Calculated properties

cubic BaZrO$_3$ [No. 221], uniaxially strained by +2.4% along [111] by LDA => volume 14.6 Å³ per atom; vs expt.: unstrained BaZrO3 (Pm-3m): volume = 14.73 Å³/atom (diffraction)
Ni$_2$Ga$_2$N [No. 123] by r2SCAN => volume 12.1 Å³ per atom
GaAl7N8 [Cm], at 2.5 GPa by PBEsol => volume 10.4 Å³ per atom
Ga$_2$AlSbAs$_2$ [No. 44] by PBEsol => volume 24.8 Å³ per atom
Ti$_3$V$_2$Si$_3$ [No. 193], biaxially strained by +1.5% in the (10$\bar{1}$0) plane by PBE => volume 14.7 Å³ per atom
Sr$_2$SnNbO$_6$ [No. 123] by PBE => volume 13.9 Å³ per atom
CaCd$_2$Sb$_2$ [No. 164] by PBEsol => volume 27.9 Å³ per atom; vs expt.: volume = 28.44 Å³/atom (diffraction)
SrCaTi$_2$O$_6$ [No. 121], biaxially strained by -1.2% in the (001) plane by r2SCAN => volume 11.4 Å³ per atom
Ta$_2$Al$_3$C$_4$ [No. 194] by SevenNet-l3i5 (machine-learned potential) => volume 11.3 Å³ per atom
MoRuN [No. 119] by r2SCAN => volume 11.7 Å³ per atom
RuCoCu$_4$Al$_6$ [No. 10], under an applied pressure of 4.5 GPa by PBEsol => volume 13.1 Å³ per atom
Ge$_3$Si [No. 156], biaxially strained by +1.5% in the (0001) plane by rSCAN => volume 22.7 Å³ per atom